Simulation summary

In experiments on Ga2O3 (C2/m), the shear modulus is 79.9 GPa (single crystal, resonant ultrasound spectroscopy). In experiments on Ga2O3 (R-3c), the Young's modulus is 283.4 GPa (film, (0001) face, nanoindentation). At the r²SCAN level, alpha-Ga2O3 [R-3c] shows a shear modulus of 104 GPa and a Young's modulus of 271 GPa. According to r²SCAN, Ti4Ga2N [P4/mmm] has a shear modulus of 84 GPa and a Young's modulus of 212 GPa. According to r²SCAN, Ta8Ge [R-3] has a shear modulus of 51.7 GPa and a Young's modulus of 142 GPa. At the r2SCAN+U level, Na2FeAlO4 [P41] shows a shear modulus of 31 GPa and a Young's modulus of 81 GPa.